ZnSiN2 in I-42d, at 4.5 GPa
functional: HSE06
calculated smallest direct gap: 4.779 eV

LiMgZrAu in F-43m
functional: PET-MAD-S 1.6 (machine-learned potential)
bulk modulus: 87 GPa

V2Zn5Pt in C222
functional: HSE06
magnetic moment: 0.57 μB/atom

4H-Ag in P63/mmc, -2.4% strain applied along the [11-20] axis
functional: HISS
calculated band gap: 0.00 eV
lab value: unstrained Ag (Fm-3m): band gap 0 eV (a metal, no gap)

Mg3ZnO4 in C2/m
functional: PET-MAD-S 1.6 (machine-learned potential)
mean lattice thermal conductivity at 300 K: 13.21 W/(m K)
mean lattice thermal conductivity at 300 K with a single isotope of each element: 13.73 W/(m K)

Sn4SiGe3 in R3m
functional: PBEsol
lowest optical phonon at the zone centre (negative if imaginary): 30.12 cm⁻¹

AlAgCu4 in F-43m
functional: LDA
volume: 12.6 Å³/atom

SnPbGe3Si3 in Pm, -1% biaxial strain in the (001) plane
functional: r2SCAN
lattice constant a: 5.814 Å
lattice constant b: 4.080 Å
lattice constant c: 8.287 Å
density: 5.306 g/cm³
mean distance to the nearest neighbour: 2.465 Å
shortest distance from Pb to its first shell of neighbours: 2.650 Å

Ba2Cd2Cu4ZnHg in C222
functional: LDA
remark: doubtful: it includes the strain energy of another functional's geometry
formation energy: -0.08 eV/atom

MgZrZn in P4/nmm
functional: r2SCAN
volume: 19.5 Å³/atom

Co2TiAl in P4/mmm
functional: LAK
remark: doubtful
calculated band gap: 0.00 eV

Sc3In3Ga2N8 in P2/m, -1.2% equibiaxial strain in (010)
functional: r2SCAN
longest distance from Sc to its first shell of neighbours: 2.276 Å
strain normal to the (010) plane: 0.741 %

ZrV4W in F-43m
functional: TM
calculated band gap: 0.00 eV

CsKH2I4 in I422, at 0.5 GPa
functional: r2SCAN
volume: 37.6 Å³/atom

SiC in P42/mnm
functional: B1WC
volume: 10.7 Å³/atom
lab value: SiC (R3m): volume 10.34 Å³/atom (diffraction)

CsNS3 in R3m
functional: HSE06
electron effective mass: 0.91 m_e

Ti4Ag3Hg in I4/mmm
functional: PBEsol
density of states within about 0.2 eV of the Fermi level: 1.191 states/eV per atom
shear modulus (Hill average): 42.95 GPa
Young's modulus (Hill average): 115.9 GPa
elastic constant C11: 156.3 GPa
elastic constant C12: 114.2 GPa
elastic constant C13: 106.0 GPa

SrAu2Al2 in I4/mmm
functional: optPBE-vdW
density of states within about 0.2 eV of the Fermi level: 0.506 states/eV per atom

Pb2Fe2OS2F2 in I4/mmm, -3% biaxial strain in (001), no Poisson relaxation
functional: PET-OMat-S (machine-learned potential)
lowest optical phonon at the zone centre (negative if imaginary): 48.43 cm⁻¹

Ge5SiN8 in F-43m
functional: rSCAN
remark: doubtful
hole mass (harmonic mean over directions): 0.702 m_e

CsAuHgTe2 in Cmme
functional: optB88-vdW
remark: doubtful
electron effective mass: 0.41 m_e

InAl2N3 in Imm2, +2.4% equibiaxial strain in (001)
functional: r2SCAN
calculated smallest direct gap: 2.266 eV

MgAl2TiO6 in R3, -2.4% strain applied along the [0001] axis
functional: r2SCAN
remark: without LO-TO splitting
highest zone-center phonon: 741 cm-1

SrLaAg2As2 in P-3m1
functional: HSE06
density of states within about 0.2 eV of the Fermi level: 0.316 states/eV per atom
shear modulus (Hill average): 33.59 GPa
Young's modulus (Hill average): 85.36 GPa
elastic constant C11: 129.7 GPa
elastic constant C12: 46.14 GPa
elastic constant C13: 39.99 GPa

CsHF in C2/m
functional: r2SCAN
lowest optical phonon at the zone centre (negative if imaginary): 34.36 cm⁻¹
mean electronic relative permittivity: 2.060
long-wavelength refractive index (mean over directions): 1.435

Ir2CoAl4 in R-3m
functional: r2SCAN
density of states within about 0.2 eV of the Fermi level: 0.517 states/eV per atom

NaCu2VSe4 in P-42m
functional: PET-MAD-S 1.6 (machine-learned potential)
shear modulus (Hill average): 7.36 GPa
Young's modulus (Hill average): 20.02 GPa
elastic constant C11: 59.00 GPa
elastic constant C12: 13.27 GPa
elastic constant C13: 8.14 GPa
elastic constant C33: 40.48 GPa

Ba4Zr3PbO12 in Im-3m, +1.6% [111] uniaxial strain, lateral dimensions fixed
functional: HSE06
mean distance to the nearest neighbour: 2.272 Å
shortest distance from Ba to its first shell of neighbours: 2.974 Å
longest distance from Ba to its first shell of neighbours: 3.012 Å

Sn2GeSi in P3m1
functional: HSE03
volume: 28.1 Å³/atom

chalcopyrite ZnSnP2, -0.8% strain applied along the [001] axis
functional: r2SCAN
calculated smallest direct gap: 1.242 eV
lab value: unstrained ZnSnP2 (I-42d): band gap 1.66 eV

MgV2O6 in C2/m, -1.6% equibiaxial strain in (001)
functional: PBEsol
long-wavelength refractive index (mean over directions): 2.036

PtSSe in R-3m, +1.8% shear strain between [1-100] and [0001]
functional: HSE06+D3(BJ)
calculated smallest direct gap: 1.263 eV
energy relative to the unstrained cell: 0.354 meV/atom
shear stress: 0.310 GPa